First-principles data

Crystal & Symmetry & Case & Theory & Theoretical band gap [eV] & observed \\
\hline
cubic Tl2TeCl6 & Fm-3m, #225 & - & HSE06@PBE & 3.03 & - \\
tetragonal IrCu & P4/mmm, #123 & - & PW91 & 0.00 & - \\
orthorhombic TaNbP2 & Imm2, #44 & -0.5% [010] uniaxial strain & LDA (VWN) & 0.00 & - \\
monoclinic GeSi2N4 & Pm, #6 & +0.5% [100] uniaxial strain & HSE06@PBE & 4.98 & - \\
CdO & - & sheet, +2.4% biaxial strain in its plane & HSE06 & 0.85 & - \\
Cs2SeBr6 & Fm-3m & +1% biaxial strain in the (001) plane, other dimensions held & GGA-PBEsol & 1.77 & - \\
Sc2BiAlO6 & R3 & - & r2SCANh & 3.89 & - \\
CsCl-type RuAl & - & at p = 6 GPa & LDA & 0.00 & RuAl (Pm-3m) at ambient pressure: band gap 0 eV (metallic, no gap) \\
orthorhombic NaLiCr2F8 & Immm, #71 & - & HSE06 & 5.04 & - \\
wurtzite CdS & - & - & HSE06@PBE & 2.04 & band gap 2.53 eV (wurtzite, 300 K) \\
orthorhombic Sn2GeSiO8 & Pmmm, #47 & -1.6% [100] uniaxial strain & HSE06@PBE & 2.85 & - \\
tetragonal Sr2HfZrO6 & P4/mmm, #123 & - & HSE06@PBE & 5.36 & - \\